{"compound": "trigonal VSi₃C₄", "space_group": "P3m1, #156", "method": "DFT-PBE", "formation enthalpy [eV/atom]": -0.10}
{"compound": "orthorhombic TaV", "space_group": "Cmmm, #65", "method": "SCAN", "remark": "doubtful: it includes the strain energy of another functional's geometry", "formation enthalpy [eV/atom]": 0.08}
{"compound": "CdGa2S4", "space_group": "Ama2", "method": "DFT-r2SCAN", "formation enthalpy [eV/atom]": -0.79}
{"compound": "monoclinic Hf₂ZrIn₃C₆", "space_group": "P2/m, #10", "method": "PET-OMAD-S (machine-learned potential)", "formation enthalpy [eV/atom]": 0.37}
{"compound": "monoclinic ScAl₂InO₆", "space_group": "Cm, #8", "method": "DFT-PBEsol", "formation enthalpy [eV/atom]": -2.76}
{"compound": "Mn3Fe", "space_group": "Pm-3m", "method": "DFT (LDA)", "formation enthalpy [eV/atom]": -0.05}
{"compound": "orthorhombic ordered Sc₀.₆Al₀.₃In₀.₁N", "space_group": "Amm2, #38", "method": "DFT-r2SCAN", "formation enthalpy [eV/atom]": -1.63}
{"compound": "orthorhombic Ag₅SbS₄", "space_group": "Cmc2₁, #36", "method": "DFT (LDA)", "remark": "doubtful: it includes the strain energy of another functional's geometry", "formation enthalpy [eV/atom]": -0.12}
{"compound": "hexagonal ordered Ta₀.₅Nb₀.₅N", "space_group": "P-6m2, #187", "method": "DFT-PBEsol", "formation enthalpy [eV/atom]": -1.37}
{"compound": "monoclinic ordered In₀.₅Al₀.₅P₀.₂₅As₀.₇₅", "space_group": "Cm, #8", "method": "PET-MAD-S 1.6 (machine-learned potential)", "formation enthalpy [eV/atom]": -0.48}
{"compound": "monoclinic ZnGeO₂", "space_group": "Pm, #6", "method": "DFT (LDA)", "remark": "doubtful: it includes the strain energy of another functional's geometry", "formation enthalpy [eV/atom]": -1.38}
{"compound": "tetragonal La₂Sb", "space_group": "I4/mmm, #139", "method": "revPBE", "remark": "doubtful: it includes the strain energy of another functional's geometry", "formation enthalpy [eV/atom]": -0.88, "observed": "formation enthalpy = -293.8 kJ/mol (300 K, direct-reaction isoperibol calorimetry)"}